Computed values

compound; space group; case; method; result; experimental value
rhombohedral NiK3F6; R-3m; -; r2SCAN+U; magnetic moment per atom 0.30 μB per atom; -
tetragonal Co2CsAsTe; I4mm; double counting: fixed, kelvin: 600; PBEsol+DMFT at 600 K with a fixed double counting, paramagnetic; "energy gap from paramagnetic DMFT 0.0 eV; effective mass enhancement from dynamical mean-field theory 1.8; Sommerfeld coefficient γ per formula unit from DMFT 22.5 mJ/(mol K²); maximum persistent local moment μ_loc (one Cartesian component, paramagnetic DMFT) 0.6 μ_B; maximum instantaneous local moment along a single axis (DMFT) 1.59 μ_B"; -
ε-FeSi; P2_13; spin-restricted; r2SCAN+rVV10; "shear modulus μ 171 GPa; Young's modulus of elasticity 418 GPa"; FeSi (P213): shear modulus 116.5 GPa (ultrasonic interferometry with synchrotron X-rays), Young's modulus 310 GPa
LaRh3; R-3m; -; r²SCAN; volume per atom 18.1 A^3/atom; volume 18.06 Å³/atom (diffraction)
CuAlGe2As4; I-42m; -; r²SCAN; "mass per unit volume 5.01 g/cc; energy above the convex hull of competing phases 21 meV per atom; E_coh 3.52 eV per atom; D(EF) 0.04 per eV per atom"; -
RbCuCl3; I4/mcm; -; r²SCAN; calculated Eg (direct) 0.35 eV; -
tetragonal Bi2Mn2CaBa2O2; I4/mmm; -; r²SCAN; E_form -1.64 eV per atom; -
CsBF4; F-43m; -; the Bethe-Salpeter equation (on r2SCAN's bands); "S1 exciton binding energy (BSE) 1.975 eV; first bright exciton energy above S1 789 meV; first bright exciton's total oscillator strength 6.88 per nm³; first bright exciton's oscillator strength in its most strongly absorbed polarisation 6.9 per nm³; ΔEST 137.6 meV"; -
BaTi(BO3)2; P63/m; -; r2SCAN+rVV10; magnetic moment per atom 0.00 μB per atom; -
orthorhombic BaCsI3; Pnma; -; GGA-PBE; E_form -1.73 eV per atom; -
orthorhombic RhCs2H5; Cmcm; -; HSE; calculated Eg (direct) 2.53 eV; -
triclinic MoP2O7; P-1; -; r2SCAN+U; "maximum local magnetic moment 1.13 μ_B; magnetisation μ0M 0.00 T; E(lowest non-FM order) − E(FM) -1 meV per magnetic atom"; -
monoclinic AlGaCdTe4; Pc; -; HSE; calculated Eg (direct) 2.35 eV; -
scheelite-type MoBaO4; I4_1/a; -; r²SCAN; calculated bandgap energy 4.51 eV; optical gap 4.5 eV (scheelite, powder, ball-milled 5 h at 500 rpm, crystallite size 24 nm, UV-Vis absorption)
rhombohedral Pb2Cs2O3; R-3m; gap: HSE06, wavelength: 589, thickness: 500; r2SCAN+rVV10 with independent particles and HSE06's gap; ion-clamped dielectric constant within the independent-particle approximation (IPA) 4.48; -
tetragonal ZnMn2As2; P4_2/nmc; -; r2SCAN+rVV10; magnetic moment per atom 0.00 μB per atom; -